compound, symmetry, system, method, remark, result, measured
RbNbO3, Pm-3m, on the lattice of KNbO3, PBE0@PBE, -, computed band-gap energy 4.07 eV, -
AgBGe, P63/mmc, -, rev-vdW-DF2, -, electronic DOS in a window of about ±0.2 eV centered on the Fermi energy 0.154 states/eV per atom, -
CaFe2O4-type Co2CaO4, -, -, DFT (PBEsol), doubtful, hole effective mass (harmonic mean over directions) 8.116 m0, -
SnGeSi2O8, Cmmm, under biaxial strain of -0.8% in the (001) plane, rigid-ion Morse (force field), -, energy relative to the unstrained structure 1.931 meV per atom; mean in-plane normal stress in the tension-positive convention -4.140 GPa, -
MnW3, R-3m, -, vdW-DF-C09, -, magnetization M 0.30 μB per atom, -
WTeO6, P4/mmm, at 10 GPa, DFT-LDA, -, computed minimum direct band gap 1.272 eV, -
AlGaSc2O6, P-6m2, -, DFT (PBEsol), -, B0 200 GPa, -
h-BN, P63/mmc, +1% biaxial strain in the (0001) plane, HSE06@PBE, -, computed minimum direct band gap 4.761 eV, "BN (hexagonal (layered), P63/mmc): smallest direct gap 6.42 eV (film, 300 K, photocurrent excitation spectroscopy)"
moissanite-6H (carborundum), -, under biaxial strain of +1.5% in the (0001) plane, DFT (PBEsol), -, volume 10.6 Å³ per atom, "unstrained SiC (6-layer polytype, P63mc): volume 10.36 Å³/atom (diffraction)"
V5YNa2O15, Cmmm, -, PBE+U, -, volume 11.7 Å³ per atom, -
Ti2PtNiSi4, Pm, -, PET-OMat-S (machine-learned potential), -, formation energy from the elements -0.51 eV/atom, -
Hg2SSe, R-3m, -, DFT-LDA, -, mass density 10.08 g/cc; average nearest-neighbor distance 2.746 Å; length of lattice vector a 3.904 Å; unit-cell edge length c 19.18 Å; Hg-site bond length averaged over the 6 nearest neighbours 2.764 Å, -